First-principles data

- monoclinic BeCdHgTe3 (beryllium cadmium mercury telluride) (Cm): PET-MAD-S 1.6 (machine-learned potential) average volume per atom 30.5 A^3/atom
- γ′-Ni3Al: MEAM (force field) average volume per atom 11.4 A^3/atom
- orthorhombic Nb3MoCN2 (Immm): PET-OMat-S (machine-learned potential) average volume per atom 12.1 A^3/atom
- rhombohedral Cs4MgAsP (R3m): WC average volume per atom 43.9 A^3/atom
- triclinic intermetallic FeCo3Ni2 (P-1): MACE-MPA-0 (machine-learned potential) average volume per atom 11.1 A^3/atom
- trigonal ordered In0.75Al0.25As (P3m1): r²SCAN+rVV10 average volume per atom 26.7 A^3/atom
- orthorhombic ordered Ba0.5Sr1.5VO4 (Amm2): PET-OMat-S (machine-learned potential) average volume per atom 14.4 A^3/atom
- CdSbTe2Cl (C2/m): PET-MAD-S 1.6 (machine-learned potential) average volume per atom 32.3 A^3/atom
- tetragonal intermetallic AlW4 (I4/m): SevenNet-l3i5 (machine-learned potential) average volume per atom 16.0 A^3/atom
- orthorhombic ordered W0.5Mo0.5 (Amm2): r²SCAN+SOC average volume per atom 15.8 A^3/atom
- rhombohedral In2S3 (indium sulfide) (R-3c): PBEsol average volume per atom 22.0 A^3/atom; vs measured: volume = 21.83 Å³/atom (diffraction)
- monoclinic intermetallic V4W5 (C2/m): r2SCAN average volume per atom 14.7 A^3/atom
- monoclinic ordered Hg0.75Cd0.25Se0.375S0.125Te0.5 (Pm): PBEsol average volume per atom 31.2 A^3/atom
- monoclinic CaAgO2 (calcium silver oxide) (C2/m): HSE06 average volume per atom 13.6 A^3/atom
- monoclinic intermetallic Ca2Pd6Ga (C2/m): r²SCAN+rVV10 average volume per atom 17.8 A^3/atom
- tetragonal SrPb2SnO (strontium lead tin oxide) (P4/mmm): LDA average volume per atom 24.4 A^3/atom
- rhombohedral Au6Si (gold silicide) (R-3): PBEsol average volume per atom 16.8 A^3/atom
- monoclinic Cd3Pb5Sn2Se4Te6 (C2): PBEsol average volume per atom 29.1 A^3/atom
- hexagonal Hf3Ir3GaGe2 (hafnium iridium gallium germanide) (P-62m): r2SCAN average volume per atom 16.4 A^3/atom
- HgMg2S2Te (P3m1): r2SCAN average volume per atom 26.7 A^3/atom
- hexagonal CsVI3 (cesium vanadium iodide) (P6_3/mmc): SevenNet-0+D3(BJ) (machine-learned potential) (remark: not the ground state) average volume per atom 37.9 A^3/atom; vs measured: volume = 38.72 Å³/atom (diffraction)
- tetragonal CdGeAs2 (P-4m2): r2SCAN average volume per atom 25.4 A^3/atom
- tetragonal intermetallic Zr5NiPt2 (P-4m2): PBEsol average volume per atom 18.2 A^3/atom
- tetragonal LaRhPdP2 (lanthanum rhodium palladium phosphide) (P4/nmm): PET-OMAD-S (machine-learned potential) average volume per atom 17.0 A^3/atom